Calculated properties

At the PBEsol level, MoCoCu2 (space group P4mm) shows a resistivity times mean free path, ρλ (mean over directions) of 9.903 10⁻¹⁶ Ω m², a resistivity times mean free path, ρλ (in the basal plane) of 7.901 10⁻¹⁶ Ω m², a resistivity times mean free path, ρλ (along c) of 20.09 10⁻¹⁶ Ω m², a Poisson's ratio (Hill average) of 0.318, a longitudinal speed of sound in a polycrystal of 5.753 km/s and a transverse speed of sound in a polycrystal of 2.972 km/s.
According to PBEsol, CHfW (space group P3m1) has a resistivity times mean free path, ρλ (mean over directions) of 50.29 10⁻¹⁶ Ω m², a resistivity times mean free path, ρλ (in the basal plane) of 52.70 10⁻¹⁶ Ω m², a resistivity times mean free path, ρλ (along c) of 46.08 10⁻¹⁶ Ω m², a Poisson's ratio (Hill average) of 0.299, a longitudinal speed of sound in a polycrystal of 5.167 km/s and a transverse speed of sound in a polycrystal of 2.765 km/s.
According to PBEsol, C2NbZr (space group P-3m1) has a resistivity times mean free path, ρλ (mean over directions) of 12.34 10⁻¹⁶ Ω m², a resistivity times mean free path, ρλ (in the basal plane) of 12.87 10⁻¹⁶ Ω m², a resistivity times mean free path, ρλ (along c) of 11.41 10⁻¹⁶ Ω m², a Poisson's ratio (Hill average) of 0.263, a longitudinal speed of sound in a polycrystal of 7.891 km/s and a transverse speed of sound in a polycrystal of 4.474 km/s.
At the PBEsol level, AgAl2Ti (space group P-6m2) shows a resistivity times mean free path, ρλ (mean over directions) of 17.12 10⁻¹⁶ Ω m², a resistivity times mean free path, ρλ (in the basal plane) of 13.02 10⁻¹⁶ Ω m², a resistivity times mean free path, ρλ (along c) of 46.13 10⁻¹⁶ Ω m², a Poisson's ratio (Hill average) of 0.264, a longitudinal speed of sound in a polycrystal of 6.089 km/s and a transverse speed of sound in a polycrystal of 3.450 km/s.
According to PBEsol, RuIrAgCu (space group P3m1) has a resistivity times mean free path, ρλ (mean over directions) of 7.283 10⁻¹⁶ Ω m², a resistivity times mean free path, ρλ (in the basal plane) of 5.891 10⁻¹⁶ Ω m², a resistivity times mean free path, ρλ (along c) of 13.80 10⁻¹⁶ Ω m², a Poisson's ratio (Hill average) of 0.321, a longitudinal speed of sound in a polycrystal of 4.947 km/s and a transverse speed of sound in a polycrystal of 2.538 km/s.
According to r²SCAN, AlAuCu (space group F-43m) has a resistivity times mean free path, ρλ (mean over directions) of 7.278 10⁻¹⁶ Ω m².
At the PBEsol level, N2VW (space group P-6m2) shows a resistivity times mean free path, ρλ (mean over directions) of 8.066 10⁻¹⁶ Ω m², a resistivity times mean free path, ρλ (in the basal plane) of 8.618 10⁻¹⁶ Ω m², a resistivity times mean free path, ρλ (along c) of 7.151 10⁻¹⁶ Ω m², a Poisson's ratio (Hill average) of 0.231, a longitudinal speed of sound in a polycrystal of 7.732 km/s and a transverse speed of sound in a polycrystal of 4.575 km/s.
At the r²SCAN level, Al shows a resistivity times mean free path, ρλ (mean over directions) of 5.248 10⁻¹⁶ Ω m². Measurements on it find a product of resistivity and mean free path of 7.6 10⁻¹⁶ Ω m² (single crystal, by Fuchs' model, residual resistivity against thickness).
At the r²SCAN level, NiAs-type PtSb (space group P63/mmc) shows a resistivity times mean free path, ρλ (mean over directions) of 10.85 10⁻¹⁶ Ω m², a resistivity times mean free path, ρλ (in the basal plane) of 10.67 10⁻¹⁶ Ω m², a resistivity times mean free path, ρλ (along c) of 11.21 10⁻¹⁶ Ω m², a Poisson's ratio (Hill average) of 0.385, a longitudinal speed of sound in a polycrystal of 3.821 km/s and a transverse speed of sound in a polycrystal of 1.655 km/s.
At the PBEsol level, AgPdSn2 (space group P-3m1) shows a resistivity times mean free path, ρλ (mean over directions) of 11.26 10⁻¹⁶ Ω m², a resistivity times mean free path, ρλ (in the basal plane) of 10.18 10⁻¹⁶ Ω m², a resistivity times mean free path, ρλ (along c) of 14.28 10⁻¹⁶ Ω m² and a Poisson's ratio (Hill average) of 0.382.
At the r²SCAN level, CTiW (space group P3m1) shows a resistivity times mean free path, ρλ (mean over directions) of 52.38 10⁻¹⁶ Ω m², a resistivity times mean free path, ρλ (in the basal plane) of 56.21 10⁻¹⁶ Ω m², a resistivity times mean free path, ρλ (along c) of 46.10 10⁻¹⁶ Ω m², a Poisson's ratio (Hill average) of 0.282, a longitudinal speed of sound in a polycrystal of 6.330 km/s and a transverse speed of sound in a polycrystal of 3.489 km/s.
According to r²SCAN, AgPdSbSn (space group P3m1) has a resistivity times mean free path, ρλ (mean over directions) of 12.05 10⁻¹⁶ Ω m², a resistivity times mean free path, ρλ (in the basal plane) of 10.56 10⁻¹⁶ Ω m², a resistivity times mean free path, ρλ (along c) of 16.80 10⁻¹⁶ Ω m², a Poisson's ratio (Hill average) of 0.366, a longitudinal speed of sound in a polycrystal of 3.572 km/s and a transverse speed of sound in a polycrystal of 1.642 km/s.
At the r²SCAN level, AgCuSn2 (space group P-3m1) shows a resistivity times mean free path, ρλ (mean over directions) of 10.10 10⁻¹⁶ Ω m², a resistivity times mean free path, ρλ (in the basal plane) of 8.857 10⁻¹⁶ Ω m², a resistivity times mean free path, ρλ (along c) of 14.05 10⁻¹⁶ Ω m², a Poisson's ratio (Hill average) of 0.326, a longitudinal speed of sound in a polycrystal of 3.753 km/s and a transverse speed of sound in a polycrystal of 1.906 km/s.
At the PBEsol level, Mo2NbW (space group Fm-3m) shows a resistivity times mean free path, ρλ (mean over directions) of 7.051 10⁻¹⁶ Ω m², a Poisson's ratio (Hill average) of 0.306, a longitudinal speed of sound in a polycrystal of 5.894 km/s, a transverse speed of sound in a polycrystal of 3.117 km/s and an elastic Debye temperature of 412.8 K.
According to PBEsol, Ge2SiTa (space group R-3m) has a resistivity times mean free path, ρλ (mean over directions) of 12.34 10⁻¹⁶ Ω m², a resistivity times mean free path, ρλ (in the basal plane) of 12.53 10⁻¹⁶ Ω m², a resistivity times mean free path, ρλ (along c) of 11.98 10⁻¹⁶ Ω m², a Poisson's ratio (Hill average) of 0.303, a longitudinal speed of sound in a polycrystal of 4.595 km/s and a transverse speed of sound in a polycrystal of 2.442 km/s.
According to PBEsol, CHfNTi (space group P3m1) has a resistivity times mean free path, ρλ (mean over directions) of 12.39 10⁻¹⁶ Ω m², a resistivity times mean free path, ρλ (in the basal plane) of 19.08 10⁻¹⁶ Ω m², a resistivity times mean free path, ρλ (along c) of 7.280 10⁻¹⁶ Ω m², a Poisson's ratio (Hill average) of 0.251, a longitudinal speed of sound in a polycrystal of 6.904 km/s and a transverse speed of sound in a polycrystal of 3.979 km/s. In the lab, CHfNTi (alloy, Fm-3m) shows a Poisson's ratio of 0.21 (sound velocity).
At the PBEsol level, AlCo2W (space group P4/mmm) shows a resistivity times mean free path, ρλ (mean over directions) of 12.47 10⁻¹⁶ Ω m², a resistivity times mean free path, ρλ (in the basal plane) of 11.94 10⁻¹⁶ Ω m², a resistivity times mean free path, ρλ (along c) of 13.72 10⁻¹⁶ Ω m², a Poisson's ratio (Hill average) of 0.255, a longitudinal speed of sound in a polycrystal of 6.213 km/s and a transverse speed of sound in a polycrystal of 3.565 km/s.
At the PBEsol level, C2HfNb (space group P4/mmm) shows a resistivity times mean free path, ρλ (mean over directions) of 9.843 10⁻¹⁶ Ω m², a resistivity times mean free path, ρλ (in the basal plane) of 10.40 10⁻¹⁶ Ω m², a resistivity times mean free path, ρλ (along c) of 8.887 10⁻¹⁶ Ω m², a Poisson's ratio (Hill average) of 0.202, a longitudinal speed of sound in a polycrystal of 7.318 km/s and a transverse speed of sound in a polycrystal of 4.474 km/s.
According to PBEsol, CNNbTi (space group P3m1) has a resistivity times mean free path, ρλ (mean over directions) of 10.15 10⁻¹⁶ Ω m², a resistivity times mean free path, ρλ (in the basal plane) of 9.235 10⁻¹⁶ Ω m², a resistivity times mean free path, ρλ (along c) of 12.65 10⁻¹⁶ Ω m², a Poisson's ratio (Hill average) of 0.314, a longitudinal speed of sound in a polycrystal of 8.124 km/s and a transverse speed of sound in a polycrystal of 4.233 km/s. Experimentally, CNNbTi (alloy, Fm-3m) has a Poisson's ratio of 0.22 (sound velocity).
According to r²SCAN, MoTaW2 (space group P4/mmm) has a resistivity times mean free path, ρλ (mean over directions) of 10.47 10⁻¹⁶ Ω m², a resistivity times mean free path, ρλ (in the basal plane) of 10.67 10⁻¹⁶ Ω m², a resistivity times mean free path, ρλ (along c) of 10.08 10⁻¹⁶ Ω m², a Poisson's ratio (Hill average) of 0.306, a longitudinal speed of sound in a polycrystal of 5.198 km/s and a transverse speed of sound in a polycrystal of 2.749 km/s.
According to r²SCAN, Cu2RhPt (space group I4/mmm) has a resistivity times mean free path, ρλ (mean over directions) of 6.327 10⁻¹⁶ Ω m², a resistivity times mean free path, ρλ (in the basal plane) of 5.856 10⁻¹⁶ Ω m², a resistivity times mean free path, ρλ (along c) of 7.538 10⁻¹⁶ Ω m², a Poisson's ratio (Hill average) of 0.377, a longitudinal speed of sound in a polycrystal of 4.632 km/s and a transverse speed of sound in a polycrystal of 2.058 km/s.
At the PBEsol level, CuTa2W (space group P4/mmm) shows a resistivity times mean free path, ρλ (mean over directions) of 8.652 10⁻¹⁶ Ω m², a resistivity times mean free path, ρλ (in the basal plane) of 9.247 10⁻¹⁶ Ω m², a resistivity times mean free path, ρλ (along c) of 7.666 10⁻¹⁶ Ω m², a Poisson's ratio (Hill average) of 0.356, a longitudinal speed of sound in a polycrystal of 4.451 km/s and a transverse speed of sound in a polycrystal of 2.104 km/s.
According to PBEsol, Hf2CP (space group P-3m1) has a resistivity times mean free path, ρλ (mean over directions) of 13.99 10⁻¹⁶ Ω m², a resistivity times mean free path, ρλ (in the basal plane) of 12.66 10⁻¹⁶ Ω m², a resistivity times mean free path, ρλ (along c) of 17.70 10⁻¹⁶ Ω m², a Poisson's ratio (Hill average) of 0.310, a longitudinal speed of sound in a polycrystal of 5.114 km/s and a transverse speed of sound in a polycrystal of 2.683 km/s.
According to PBEsol, C2WZr (space group P-6m2) has a resistivity times mean free path, ρλ (mean over directions) of 24.77 10⁻¹⁶ Ω m², a resistivity times mean free path, ρλ (in the basal plane) of 36.33 10⁻¹⁶ Ω m², a resistivity times mean free path, ρλ (along c) of 15.14 10⁻¹⁶ Ω m², a Poisson's ratio (Hill average) of 0.281, a longitudinal speed of sound in a polycrystal of 6.846 km/s and a transverse speed of sound in a polycrystal of 3.780 km/s.